* Pd₃Li (#221), on the lattice of Pd3Sn: GGA-PBE mean nearest-neighbor separation 2.856 Å, mean bond length between the Li site and its 12 nearest neighbours 2.856 Å
* Tb₃CoPt₂Ga₃ (#189): GGA-PBE (remark: 4f levels left out) calculated k-mesh bandgap (can be wider than the actual bandgap, values under 0.1 eV given as 0) 0.00 eV
* CdTeMoO₆ (#113), +1.2% biaxial strain in the (001) plane: rev-vdW-DF2 average volume per atom 14.4 Å3/atom; vs measured: unstrained CdTeMoO6 (P-421m): volume 14.05 Å³/atom (diffraction)
* SnGe₃ (#115), -1% biaxial strain in the (110) plane: GFN1-xTB (tight binding) ΔE vs. the undeformed cell 1.564 meV/atom, direction-averaged in-plane stress σip (positive for tension) -0.965 GPa
* Ga₄NP₃ (#115), +6.75% shear strain between [100] and [001]: r²SCAN (remark: without LO-TO splitting) highest-frequency Γ mode without LO–TO splitting 487 cm⁻¹
* MgCdSe₂ (#186): GGA-PBE length of lattice vector a 4.315 Å, unit-cell edge length c 14.06 Å, density 4.314 g cm⁻³, mean nearest-neighbor separation 2.620 Å
* WSSe (R3m): HSE06@PBE calculated band gap 1.24 eV; vs measured: WSSe (R3m): optical gap 1.77 eV (film, 1 layer, 295 K, micro-photoluminescence peak)
* MgScS₂I (#119): GLLB-SC calculated band gap 4.05 eV